DFT results

Bi4Sb2Te4S5, sheet by LAK → electron affinity (EA) 4.5 eV
RuIrSi4 (P4/mmm, No. 123), gold atom occupying a ruthenium lattice site (Au_Ru), 1 of 4 replaced by PBEsol → density of states within about 0.4 eV of the Fermi energy 0.425 states/eV per atom
InGaNAs (P3m1), (11-20) surface, 7.5 Å film by PET-OMAD-S (machine-learned potential) → surface energy σ 0.5 J/m²
Rb2Cs2Se3S3 (Cm, No. 8) by PBE → shortest interatomic distance 2.107 Å
lacunar spinel Mo4GaS8 (F-43m, No. 216), (001) facet, 9.7 Å thick film by AM05 (remark: doubtful: it includes the strain energy of another functional's geometry) → surface energy σ 0.5 J/m²
anatase hafnium(IV) oxide by PBEsol → cell parameter a 3.973 Å, lattice parameter c 10.46 Å
GeSi2N4 (Pm, No. 6), neutral nitrogen vacancy (V_N) (site 8 of 8), periodic cell with 28 atoms by PBE → calculated maximum gap around the Fermi energy 1.091 eV, calculated ε(lowest unoccupied) − ε(highest occupied) 0.000 eV
Sr3Hf2TaO9 (P4/mmm, No. 123), nitrogen atom occupying an oxygen lattice site (N_O) (site 2 of 4), 1 of 18 replaced by PBEsol → substitution energy 2.3 eV
ordered CsCl0.5Br0.5 (R-3m, No. 166), (10-10) facet, 8.9 Å thick film by PBEsol → valence band maximum below the vacuum level 5.1 eV
InAlO3 (R3c, No. 161), (11-20) facet, 7.7 Å thick film by revPBE+D3(BJ) → electron affinity (EA) 4.3 eV
HfZrSi2O8 (I-4m2, No. 119), indium atom occupying a silicon lattice site (In_Si) (site 2 of 2), 1 of 6 replaced by PBEsol → cell parameter a 6.631 Å, lattice parameter c 6.175 Å, mean dopant-site bond length (CN = 4) 1.945 Å, lattice volume change on a per-atom basis 3.888 %
YSc2In3N6 (C2/m), (100) surface, 14.7 Å film by PBEsol → mean NN distance 2.202 Å, distance between the top and bottom atomic planes of the slab 13.15 Å, shortest interatomic distance 2.112 Å
SnPtS4 (C2/m, No. 12), 2D form, 1-layer by MACE-MPA-0 (machine-learned potential) (remark: doubtful: it includes the strain energy of another functional's geometry) → heat of formation -0.4 eV/atom
elemental magnesium (Im-3m, No. 229) by r2SCAN+D3(BJ) → atomic volume 22 A^3/atom [experiment: Mg (P63/mmc): volume 23.24 Å³/atom (diffraction)]
YInScAlO6 (R3) by PBEsol → B0 167 GPa
wolfram, substitutional iron atom (Fe_W), 1 of 32 replaced by PBEsol → density of states within about 0.4 eV of the Fermi energy 0.497 states/eV per atom, degree of spin polarisation around EF 4.03 %, total spin moment ms of the cell 2.548 Bohr magnetons, maximum atom-resolved spin moment 2.232 Bohr magnetons
CsFe2SiAs (I4mm, No. 107) by PBE (remark: doubtful: it includes the strain energy of another functional's geometry) → heat of formation -0.1 eV/atom
NbSe2 (P63/mmc), sheet, 5 layers by r2SCAN+rVV10 → work function Φ 5.8 eV [experiment: NbSe2 (P63/mmc): work function 5.9 eV]
Cs2AgGaCl6 (P-3m1, No. 164), (11-20) facet, 11.1 Å thick film by MACE-MPA-0 (machine-learned potential) → surface energy σ 0.1 J/m²
SnGe6Pb (P3m1, No. 156), indium atom occupying a germanium lattice site (In_Ge) (site 4 of 6), 1 of 24 replaced by PET-OMat-S (machine-learned potential) → substitution energy 0.2 eV
MoSTe (R3m, No. 160), 2D form, 1-layer by PBE+D3(BJ) (remark: doubtful) → electron affinity (EA) 3.3 eV
Al2Ru (Fm-3m), (111) surface, 13.3 Å film by PBE → density of states within about 0.2 eV of the Fermi energy 0.393 states/eV per atom
polydymite (trinickel tetrasulfide), neutral sulfur vacancy (V_S), S-rich environment, 28 atoms per supercell by SCAN (remark: doubtful: it includes the strain energy of another functional's geometry) → energy of formation 1.5 eV
indium monoarsenide (Pa-3, No. 205), (001) facet, 7.4 Å thick film by PBE (remark: doubtful: the cells may differ in a second way, such as a distortion that only some of them made, so their differences needn't come from the stated change) → electron affinity (EA) 4.0 eV [experiment: InAs (zincblende, F-43m): electron affinity 4.9 eV (298 K)]
BaSr2Ti3O9 (P3m1) by rigid-ion Morse (force field) (remark: doubtful) → B0 166 GPa
ordered In0.5Ga0.5S (Pmn21, No. 31), (100) facet, 5.7 Å thick film by WC → valence band maximum below the vacuum level 5.5 eV
theta-CuGa2 (P4/mmm) by PBEsol → density of states within about 0.4 eV of the Fermi energy 0.263 states/eV per atom
WMoTe4 (Pmma) by rev-vdW-DF2 → cell parameter a 14.08 Å, b lattice parameter 3.536 Å, lattice parameter c 6.125 Å
MoS3 (Imma), neutral Mo-on-S antisite (2-fold site), 32-atom cell by PBEsol → density of states within about 0.4 eV of the Fermi energy 0.539 states/eV per atom
ScIn2AlO6 (R3, No. 146), neutral indium vacancy (V_In) (site 1 of 2), 40-atom cell, μi = μi(pure element) by optB88-vdW (remark: doubtful: it includes the strain energy of another functional's geometry) → energy of formation 8.0 eV
Ca2NH (P-3m1), (10-10) surface, 9.0 Å film by PBEsol → calculated Eg^dir 1.300 eV
CoNiAl2 (P21, No. 4), (001) facet, 4.6 Å thick film by PBEsol → surface energy σ 2.1 J/m²